1. barium yttrium sulfide BaY2S4 (Pnma), temperature: 300: Boltzmann equation in PBEsol mean κ_L at 300 K (BTE, PBEsol) 2.92 W/(m·K), PBEsol Boltzmann-transport lattice thermal conductivity κ_l along the lowest-κ direction at 300 K 2.10 W/(m·K), ratio of highest to lowest directional lattice thermal conductivity at 300 K from the Boltzmann transport equation with PBEsol 2.14, mean relative phonon linewidth at 300 K (BTE, PBEsol) 1.69 %, relative contribution of phonon coherences to the lattice thermal conductivity at 300 K (BTE, PBEsol) 7.10 %
2. CaMg2Bi2 intermetallic (P-3m1), temperature: 300: Boltzmann equation in PBEsol mean κ_L at 300 K (BTE, PBEsol) 3.95 W/(m·K), PBEsol Boltzmann-transport lattice thermal conductivity κ_l along the lowest-κ direction at 300 K 3.84 W/(m·K), ratio of highest to lowest directional lattice thermal conductivity at 300 K from the Boltzmann transport equation with PBEsol 1.09, mean relative phonon linewidth at 300 K (BTE, PBEsol) 1.71 %, relative contribution of phonon coherences to the lattice thermal conductivity at 300 K (BTE, PBEsol) 1.50 % [measured: thermal conductivity = 2.9 W/(m K) (polycrystal, 302 K, less the electrons' part)]
3. Ag2CdGeTe4 (I-4), temperature: 300: Boltzmann equation in PBEsol (remark: without scattering by electrons) mean κ_L at 300 K (BTE, PBEsol) 1.39 W/(m·K), PBEsol Boltzmann-transport lattice thermal conductivity κ_l along the lowest-κ direction at 300 K 1.39 W/(m·K), ratio of highest to lowest directional lattice thermal conductivity at 300 K from the Boltzmann transport equation with PBEsol 1.02
4. Ga2Sn2S5 (Pna21), temperature: 300: Boltzmann equation in PBEsol mean κ_L at 300 K (BTE, PBEsol) 1.04 W/(m·K), PBEsol Boltzmann-transport lattice thermal conductivity κ_l along the lowest-κ direction at 300 K 0.86 W/(m·K), ratio of highest to lowest directional lattice thermal conductivity at 300 K from the Boltzmann transport equation with PBEsol 1.38, mean relative phonon linewidth at 300 K (BTE, PBEsol) 2.82 %, relative contribution of phonon coherences to the lattice thermal conductivity at 300 K (BTE, PBEsol) 19.37 %
5. KGe3As3 (Pnma), temperature: 300: Boltzmann equation in PBEsol mean κ_L at 300 K (BTE, PBEsol) 1.68 W/(m·K), PBEsol Boltzmann-transport lattice thermal conductivity κ_l along the lowest-κ direction at 300 K 0.32 W/(m·K), ratio of highest to lowest directional lattice thermal conductivity at 300 K from the Boltzmann transport equation with PBEsol 11.72, mean relative phonon linewidth at 300 K (BTE, PBEsol) 1.83 %, relative contribution of phonon coherences to the lattice thermal conductivity at 300 K (BTE, PBEsol) 6.23 %
6. zircon-type HfSiO4, temperature: 300: Boltzmann equation in PBEsol mean κ_L at 300 K (BTE, PBEsol) 19.47 W/(m·K), PBEsol Boltzmann-transport lattice thermal conductivity κ_l along the lowest-κ direction at 300 K 18.75 W/(m·K), ratio of highest to lowest directional lattice thermal conductivity at 300 K from the Boltzmann transport equation with PBEsol 1.12, mean relative phonon linewidth at 300 K (BTE, PBEsol) 1.08 %, relative contribution of phonon coherences to the lattice thermal conductivity at 300 K (BTE, PBEsol) 1.66 % [measured: thermal conductivity = 11 W/(m K) (polycrystal, 295 K)]
7. calcite LuBO3, temperature: 300: Boltzmann equation in PBEsol mean κ_L at 300 K (BTE, PBEsol) 7.65 W/(m·K), PBEsol Boltzmann-transport lattice thermal conductivity κ_l along the lowest-κ direction at 300 K 7.47 W/(m·K), ratio of highest to lowest directional lattice thermal conductivity at 300 K from the Boltzmann transport equation with PBEsol 1.07, mean relative phonon linewidth at 300 K (BTE, PBEsol) 1.90 %, relative contribution of phonon coherences to the lattice thermal conductivity at 300 K (BTE, PBEsol) 3.03 %
8. orthorhombic MgSiN2 (Pna21), temperature: 300, grain: 1000: Boltzmann equation in PBEsol mean κ_L at 300 K (BTE, PBEsol) 52.51 W/(m·K), PBEsol Boltzmann-transport lattice thermal conductivity κ_l along the lowest-κ direction at 300 K 47.92 W/(m·K), ratio of highest to lowest directional lattice thermal conductivity at 300 K from the Boltzmann transport equation with PBEsol 1.15, mean relative phonon linewidth at 300 K (BTE, PBEsol) 0.44 %, relative contribution of phonon coherences to the lattice thermal conductivity at 300 K (BTE, PBEsol) 0.64 %, PBEsol mean LTC in 1000 nm grains at 300 K from Boltzmann transport theory 40.30 W/(m·K) [measured: thermal conductivity = 23 W/(m K) (polycrystal, 300 K)]